At the HSE06 level, La(CN)₃ (Fm-3m) shows a computed energy band gap of 5.75 eV. According to HSE06+D3, the thallium zinc telluride Tl₂ZnTe₂ (P-4m2) has a computed energy band gap of 0.00 eV. According to HSE06, In₂TeO₆ (P4₂/mnm) has a computed energy band gap of 2.53 eV. At the HSE06 level, MgAl2O4 spinel (Fd-3m) shows a computed energy band gap of 7.18 eV. According to HSE06, LiGe2N3 (Cc) has a computed energy band gap of 3.58 eV. In the lab, LiGe2N3 (Cmc21) shows a band gap of 4.16 eV. At the r2SCAN level, ordered Ba₀.₅Sr₀.₅TiO₃ (I4mm) shows a computed energy band gap of 2.25 eV. In the lab, Ba0.5Sr0.5TiO3 (alloy, Pm-3m) shows an optical gap of 3.96 eV (film). According to HSE06, KH4F5 (I41/a) has a computed energy band gap of 10.03 eV. At the HSE06 level, Pb₂SiO₅ (C2/c) shows a computed energy band gap of 2.95 eV. According to HSE06, CsSrI3 (Pm-3m) has a computed energy band gap of 4.66 eV. At the DD-r2SCANH level, NaVO₂(OH)₂ (Pbcn) shows a computed energy band gap of 7.26 eV. According to HSE06, gamma-CsPbI₃ has a computed energy band gap of 2.32 eV. At the HSE06 level, hexagonal GaP shows a computed energy band gap of 2.20 eV. In the lab, GaP (P63mc) shows a band gap of 2.19 eV (nanostructure, film, 10 K, photoluminescence excitation).